Simulation summary

formula & symmetry & system & theory & remark & result & experiment \\
\hline
EuCo$_{4}$P$_{3}$ & P4/mmm, #123 & +1% (001) biaxial strain & PBEsol & - & magnetic moment 0.9 μ_B/atom & - \\
MgTi4N5 & Immm & - & r2SCAN & - & θ$_{D}$ from elastic constants 987.1 K & - \\
RbAuF$_{4}$ & P4/mmm, #123 & - & PBEsol & - & DOS near E$_{F}$ (about ±0.2 eV) 0.155 states/eV per atom & - \\
ZnAl$_{4}$Sb$_{4}$Te & R3m, #160 & - & r2SCAN & doubtful: it includes the strain energy of another functional's geometry & formation energy from the elements -0.3 eV per atom & - \\
pyrite-type PtO$_{2}$ & - & +1.2% (111) biaxial strain & PBEsol & - & elastic strain energy 3.844 meV per atom; half-trace of the in-plane stress tensor (compression negative) 5.493 GPa & - \\
GaBAs$_{2}$ & Pmc2$_{1}$, #26 & - & r2SCAN & - & volume per atom 18 Å³/atom & - \\
AgAl$_{2}$Se$_{4}$ & P-42m, #111 & same cell size and shape as AgAl$_{2}$Te$_{4}$ & rMS-RPBEl & - & DOS near E$_{F}$ (about ±0.2 eV) 0.926 states/eV per atom & - \\
C19H15NO6S4 & P-1 & at 0.5 GPa & r2SCAN+D3(BJ) & doubtful: the cell isn't fully relaxed & wavenumber of the lowest-lying optical phonon at the Brillouin zone centre (negative if imaginary) 25.74 cm⁻¹ & - \\
rutile MgF$_{2}$ & - & +1% (110) biaxial strain & PBEsol & - & total (electronic + ionic) dielectric constant 6 & unstrained MgF2 (P42/mnm): static permittivity 5.5 \\
Hg$_{3}$SeTe$_{2}$ & I-4m2, #119 & shear strain of +3.6% between the [100] and [001] directions & PET-OMAD-S+D3(BJ) (machine-learned potential) & - & elastic strain energy 2.222 meV per atom; shear stress τ 0.626 GPa & - \\
MnPt$_{2}$Co$_{3}$ & C2/m, #12 & - & PBEsol+DMFT & - & largest persistent d-electron local moment in the paramagnet 3.216 μB; largest instantaneous d-shell magnetic moment 3.475 μB & - \\
MnGe4S5 & I4 & spins ferromagnetic & rev-vdW-DF2 & - & volume per atom 20 Å³/atom & - \\
C$_{2}$H$_{6}$O$_{2}$S & Cmcm, #63 & - & rVV10 & doubtful: two programs disagree under rVV10 & volume per atom 9 Å³/atom & volume 9.22 Å³/atom (4 K, diffraction) \\
Ga$_{2}$AlNAs$_{2}$ & P-3m1, #164 & same cell size and shape as In$_{2}$AlNAs$_{2}$ & PBEsol & - & DOS near E$_{F}$ (about ±0.2 eV) 0.417 states/eV per atom & - \\
Gd$_{2}$CuO$_{4}$ & I4/mmm, #139 & at p = 4 GPa & PBEsol & - & DOS near E$_{F}$ (about ±0.2 eV) 0.118 states/eV per atom; DOS spin polarization near E$_{F}$ 18.21 %; largest local magnetic moment (spin contribution) 6.770 μB & - \\
Rh$_{2}$CoRuAl$_{4}$ & R-3m, #166 & - & PBEsol & - & DOS near E$_{F}$ (about ±0.2 eV) 0.188 states/eV per atom; Hill shear modulus 124.2 GPa; Young's modulus (Voigt–Reuss–Hill average) 311.3 GPa; stiffness matrix element C11 378.1 GPa; stiffness matrix element C12 127.5 GPa; stiffness matrix element C13 122.9 GPa & - \\
zincblende MnTe & - & -0.75% (111) biaxial strain & LDA & - & magnetic moment 2.2 μ_B/atom & - \\
CaFe2O4-type CaV$_{2}$O$_{4}$ & - & - & optB88-vdW & - & DOS spin polarization near E$_{F}$ 95.90 %; largest local magnetic moment (spin contribution) 1.856 μB & ordered moment 1.06 μB (for V, at 4.2 K, by neutron diffraction, on a polycrystal) \\
Ag$_{2}$AuI$_{3}$Br$_{2}$ & P-1, #2 & same cell size and shape as K$_{2}$AuI$_{3}$Br$_{2}$ & PBEsol & doubtful: the gap is so narrow that the bands may be crossed or inverted & theoretical band gap 0.1 eV & - \\
BaSrNH & P6$_{3}$mc, #186 & same cell size and shape as BaCaNH & HSE06 & - & optical absorption threshold at 10 per micron 2.881 eV; power reflection coefficient at 589 nm 21.50 %; refractive index at 589 nm 2.729; imaginary part of the refractive index at 589 nm 0.015; refractive index at 193 nm 1.534; imaginary part of the refractive index at 193 nm 1.312 & - \\
Ag$_{7}$Cu & Fmmm, #69 & - & PBEsol & - & K$_{0}$ 123 GPa & - \\
IrPd2 & I4/mmm & - & mTASK & - & DOS near E$_{F}$ (about ±0.2 eV) 1.642 states/eV per atom; average Fermi velocity 3.447 10⁵ m/s & - \\
ZnPbP$_{2}$ & Aem2, #39 & - & PET-OMat-S (machine-learned potential) & without LO-TO splitting & highest-frequency Γ mode without LO–TO splitting 314 cm⁻¹ & - \\
Cu$_{4}$PdSn & C2, #5 & - & MACE-MPA-0 (machine-learned potential) & - & Hill shear modulus 33.53 GPa; Young's modulus (Voigt–Reuss–Hill average) 92.19 GPa; Poisson's ratio ν$_{H}$ in the Hill approximation 0.375; polycrystalline longitudinal elastic wave velocity v$_{l}$ 4.225 km/s; transverse elastic wave velocity in the polycrystal 1.890 km/s; θ$_{D}$ from elastic constants 262.6 K & - \\
AgH2PO4 & Fdd2 & on the lattice of KH2PO4 & HSE06 & - & theoretical lowest direct bandgap 4.568 eV & - \\
ScHfN & P-6m2, #187 & - & RPA@r2SCAN & - & formation energy from the elements -1.3 eV per atom & - \\
Pd3Zn2In & P4/mmm & -3.6% uniaxial strain along [100] & r2SCAN-L & - & DOS near E$_{F}$ (about ±0.2 eV) 0.303 states/eV per atom & - \\
Hf5Ag3 & P4/mmm & - & PBEsol & - & DOS near E$_{F}$ (about ±0.2 eV) 0.641 states/eV per atom & - \\
Ca$_{4}$BiTe$_{2}$Br & Cccm, #66 & - & PET-OMat-S+D3(BJ) (machine-learned potential) & - & volume per atom 31 Å³/atom & - \\
TiO$_{2}$ & Fd-3m, #227 & - & BEEF-vdW & - & volume per atom 25 Å³/atom & TiO2 (P42/mnm): volume 10.38 Å³/atom (diffraction) \\
Zn2LaAuTe4 & P2/m & at 1 GPa & HSE06 & doubtful & theoretical band gap 0.3 eV & - \\
InGaAsSb & Pmmn, #59 & - & PBEsol+D3(BJ) & doubtful: it includes the strain energy of another functional's geometry & formation energy from the elements 0.0 eV per atom & - \\